DFT results

Task: estimate the DFT-r2SCAN result for ScMn₂Ga₃ (No. 123).
Answer: density 6.46 g/cm³, energy above competing phases 69 meV/atom, cohesive energy 3.50 eV/atom and states at Fermi level 0.42 per eV per atom

Task: estimate the r²SCAN+rVV10 result for LaMgPd (No. 189).
Answer: calculated band gap 0.0 eV

In experiments on Li2ZrF6 (P-31m), the volume is 11.09 Å³/atom (diffraction).
Q: What does DFT-HSE06 give for Li2ZrF6 (P-31m)?
A: The volume is 11 Å³/atom.

Q: What does PBEsol+DMFT at 600 K with a fixed double counting give for Y3Fe2Si3 (Cmcm) (double counting: fixed, kelvin: 600)?
A: The magnetic ions' share of the states at the poorer edge of the gap by DMFT, taken as 0 if there is no gap or a wide band sets it is 0.0 %.

Q: What does DFT-r2SCAN give for Pr₂ZnO₄ (No. 64)?
A: The volume is 14 Å³/atom.

As measured, KAuF4 (I4/mcm) has a volume of 17.01 Å³/atom (diffraction).
Q: What does DFT-r2SCAN give for KAuF₄ (No. 140)?
A: The volume is 17 Å³/atom.

Q: What does DFT-r2SCAN give for TiVSn (P-3m1) (no spin)?
A: The volume is 17 Å³/atom.

Task: estimate the r²SCAN+rVV10 result for KCaCl₃ (No. 161).
Answer: volume 29 Å³/atom

Q: What does DFT-PBEsol give for SrRh3Ga2 (P6/mmm)?
A: The net moment is 0.0 μB/atom.

Task: estimate the DFT-r2SCAN result for HgNb₂O₆ (No. 60).
Answer: density 6.95 g/cm³, energy above competing phases 5 meV/atom and cohesive energy 5.72 eV/atom

Task: estimate the HSEsol result for Rb₂AgTaS₄ (No. 70).
Answer: calculated band gap 3.5 eV

Task: estimate the HSE06 with spin-orbit coupling result for LiThFeH5 (Imm2).
Answer: excess of the least direct gap over the band gap by HSE06 with spin-orbit coupling 0.27 eV and narrowing of HSE06's band gap by spin-orbit coupling 0.09 eV